DFT results

Calculations on Mg4S3Te (Cm) with HSE06 yield a calculated band gap of 2.80 eV.
With HSE06, we obtain for AgZnGaS3 (Cm) a calculated band gap of 1.88 eV.
With r2SCAN+SOC, we obtain for BaAg3Pb intermetallic (#42) a calculated band gap of 0.00 eV.
Calculations on 1T-platinum(IV) selenide (+0.5% axial strain in the [11-20] direction) with r2SCAN+D3(BJ) yield a calculated band gap of 0.00 eV. In experiments on PtSe2 (1T, P-3m1), the band gap is 0.62 eV (film, bilayer, scanning tunneling spectroscopy).
With HSE06, we obtain for strontium gold antimonide (Sr2AuSb) (#225) a calculated band gap of 0.87 eV.
With HSE06, we obtain for HgZn2Te3 (Imm2) a calculated band gap of 1.28 eV.
Calculations on HfTaNbCu intermetallic (#216) (using the HfTaNbIr cell parameters) with HSEsol+SOC yield a calculated band gap of 0.00 eV.
Calculations on In3GaBi4S4 (P1) with HSE06+D3(BJ) yield a calculated band gap of 0.79 eV.
With GW (G0W0@r2SCAN), we obtain for MgCO3 (magnesium carbonate) (#150) (-2% axial strain in the [0001] direction) a calculated band gap of 8.53 eV.
With HSE12, we obtain for CsHHfF6 (#1) a calculated band gap of 9.64 eV.
Calculations on PtGe2 (platinum digermanide) (#58) with HSE12 yield a calculated band gap of 0.00 eV. In experiments on it, the band gap is 0 eV (metallic, no gap).
Calculations on CaSnO3 (calcium tin oxide) (#63) (+2% axial strain in the [100] direction) with r2SCAN yield a calculated band gap of 3.12 eV. As measured, unstrained CaSnO3 (orthorhombic perovskite, Pnma) has a band gap of 4.4 eV.
Calculations on Al2In3P2Sb3 (#160) with HSE06 yield a calculated band gap of 0.33 eV.
Calculations on beryllium mercury telluride (BeHg3Te4) (#115) with N12-SX yield a calculated band gap of 0.52 eV.
With r2SCAN+rVV10, we obtain for W2O2Cl3F3 (Pm) a calculated band gap of 0.00 eV.
With HSE06, we obtain for GeSi7 (#8) ((001) biaxial strain, ε = -1.6%) a calculated band gap of 0.91 eV.
Calculations on β-AuSe (C2/m) (+1.5% uniaxial strain along [001], other dimensions held) with HISS+SOC (remark: doubtful) yield a calculated band gap of 0.47 eV. Experiment gives unstrained AuSe (α, C2/m) a band gap of 0.6 eV (bulk).
Calculations on AsS2 (#4) with HSE06+D3(BJ) yield a calculated band gap of 2.13 eV.
With DD-RSH-CAM, we obtain for lutetium scandium vanadium oxide (LuScV2O8) (#82) a calculated band gap of 5.07 eV.
With r2SCAN+D3(BJ), we obtain for baddeleyite-type TiO2 (P21/c) a calculated band gap of 2.67 eV. When TiO2 (phase not stated) is measured, the band gap is 3.0 eV (bulk).
With HSE06+D3(BJ), we obtain for tin platinum telluride (SnPt3Te8) (#12) a calculated band gap of 0.00 eV.
With HSE06, we obtain for titanium molybdenum silicide (Ti3MoSi2) (#164) (using the Ti3MoAl2 cell parameters) a calculated band gap of 0.00 eV.
With PBEsol, we obtain for NbMoRuNi (P-1) a calculated band gap of 0.00 eV.
Calculations on Hg4SSe2Te (#160) (using the Cd4SSe2Te cell parameters) with HISS+SOC yield a calculated band gap of 0.00 eV.
Calculations on GaAl2N3 (P63mc) (+0.5% biaxial strain in the (0001) plane) with HSE03 yield a calculated band gap of 4.31 eV. In experiments on GaAl2N3 (alloy, P63mc), the band gap is 4.87 eV (film, optical transmittance and reflectance).
With vdW-DF-cx, we obtain for LaAuGa (Imm2) a calculated band gap of 0.00 eV.
With HSE12, we obtain for LiK2I2Br (#71) a calculated band gap of 5.24 eV.
With r2SCAN+D3(BJ)-ATM, we obtain for gallium indium nitride (Ga3InN4) (#160) a calculated band gap of 0.96 eV. Experimentally, Ga3InN4 (alloy, P63mc) has a band gap of 2.55 eV (film, 105 nm, 295 K, optical transmission).
With HSE06, we obtain for Al4P3Sb (#38) a calculated band gap of 1.00 eV.
With HSE06, we obtain for rubidium potassium magnesium hydride (RbKMgH4) (#107) a calculated band gap of 4.38 eV.
Calculations on lanthanum copper indium oxide (LaCu2InO4) (#164) (ε_biax = +3% in the (0001) plane, all other strains zero) with HSE06 yield a calculated band gap of 1.27 eV.
Calculations on HfZr4 intermetallic (#71) ((010) biaxial strain, ε = +1%) with r2SCAN+SOC yield a calculated band gap of 0.00 eV.